Simulation summary

r²SCAN gives a neutral Sr vacancy in BaSrZnAl [R3m] (28-atom cell) a DOS near EF (about ±0.4 eV) of 0.912 states/eV per atom.
MACE-MPA-0 (machine-learned potential) predicts that Ta3V3N10 [Amm2] has a polycrystalline shear modulus in the Voigt-Reuss-Hill approximation of 79.74 GPa, a Young's modulus E in the Hill approximation of 210.3 GPa, a highest Gamma-point phonon wavenumber of the calculated cell of 700.9 cm^-1, a VRH Poisson's ratio of 0.319, a polycrystalline P-wave velocity of 6.409 km s⁻¹ and a polycrystalline shear wave velocity of 3.307 km s⁻¹.
r²SCAN+D3(BJ)-ATM gives P at the Se position (site 1 of 2) in NbSe2Br2 [C2/m, #12] (1 in every 20 substituted) a theoretical maximum gap around the Fermi energy of 0.553 eV and a theoretical E_gap (HOMO-LUMO) of 0.553 eV.
r²SCAN+D4 predicts that the (010) surface of Cd3SSeTe [Cc] (7.5 Å film) has an ionization energy of 5.81 eV.
MACE-MPA-0 (machine-learned potential) gives a neutral H interstitial in La2ScZn [P4mm] (32-atom cell, from the pure elements) an energy of formation of -0.88 eV.
HSE12s predicts that the (11-20) surface of MgSc4PdCu2 [R-3m] (9.3 Å film) has a DOS near EF (about ±0.2 eV) of 0.730 states/eV per atom.
r²SCAN predicts that S at the B position (3-fold site) in Ta3B4 [Immm, #71] (1 in every 20 substituted) has a DOS near EF (about ±0.4 eV) of 0.292 states/eV per atom.
GGA-PBEsol predicts that VTaC2(100) [C2/m, #12] (film thickness 12.9 Å) has a DOS near EF (about ±0.2 eV) of 0.433 states/eV per atom.
GGA-PBEsol gives Nb2Pt2Ag3Pd5 [Cm] a formation energy of -0.29 eV atom⁻¹.
rev-vdW-DF2 gives a neutral Zn vacancy (next to 1 Al and 1 Zn) in Sr3Zn3Al [P-1] (28-atom cell) a DOS near EF (about ±0.4 eV) of 0.746 states/eV per atom.
PBEsol+SOC gives Ir4CoAl5(110) [P4/mmm, #123] (film thickness 4.2 Å) an E_vac − EF of 4.97 eV.
r²SCAN predicts that a neutral Te self-interstitial in CdZnSeTe [I212121, #24] (32-atom supercell, elemental reference states) has an energy of formation of 2.08 eV.
GGA-PBEsol predicts that Sn at the Ga position in Zr4GaC2P [P-6m2, #187] (1 in every 4 substituted) has a substitution energy E_sub of -0.66 eV.
r²SCAN gives the (100) surface of AgInGeO4 [I-4] (5.4 Å film) a mean NN distance of 1.844 angstrom, a vertical distance between the film's topmost and bottommost nuclei of 4.621 angstrom and a min. internuclear distance of 1.702 angstrom.
MS0 predicts that GaAl5(11-20) [P-6m2, #187] (film thickness 8.5 Å) (remark: doubtful: it includes the strain energy of another functional's geometry) has a γ_surf of 0.97 J m⁻².
r²SCAN gives Ca5Pd4Ag(101) [P4/mmm, #123] (film thickness 13.7 Å) a mean NN distance of 2.930 angstrom, a vertical distance between the film's topmost and bottommost nuclei of 13.02 angstrom and a min. internuclear distance of 2.793 angstrom.
GGA-PBEsol gives Li2TiF6 [P-31m, #162] a stiffness matrix element C44 of 45.87 GPa, a VRH Poisson's ratio of 0.236, a polycrystalline P-wave velocity of 6.081 km s⁻¹, a polycrystalline shear wave velocity of 3.576 km s⁻¹ and a θD from elastic constants of 545.3 K.
DFT-LDA gives Zn at the Cu position in CuSn2S4 [I41/amd, #141] (1 in every 4 substituted) (remark: doubtful: it includes the strain energy of another functional's geometry) a substitution energy E_sub of -0.14 eV.
EAM (force field) predicts that Ag7Cu2 [C2/m, #12] has a V/N of 16.1 Å^3/atom.
HSE12s predicts that Co2Ag3Cu(11-20) [P3m1, #156] (film thickness 5.4 Å) has a magnetic moment per atom of 0.67 Bohr magnetons per atom.
r²SCAN+SOC gives TaVMoRu [P4mm, #99] (remark: doubtful: the average over energy may be far from the value at the Fermi level itself, and can even change the other way) a DOS near EF (about ±0.4 eV) of 0.530 states/eV per atom.
WC predicts that alpha-cristobalite SiO2(101) [P41212, #92] (film thickness 12.3 Å) has a theoretical lowest direct band-gap energy E_dir of 6.083 eV. When bulk SiO2 (P42/mnm) is measured, the optical gap is 8.75 eV (single crystal, 290 K, optical absorption threshold).
r²SCAN+SOC predicts that Re substituting for Si in TaSi2 [P3112] (1 in 18) (remark: doubtful: it includes the strain energy of another functional's geometry) has a substitution energy E_sub of 2.23 eV.
MACE-MPA-0 (machine-learned potential) predicts that La2ZnSi [P21/m, #11] has a V/N of 26.6 Å^3/atom.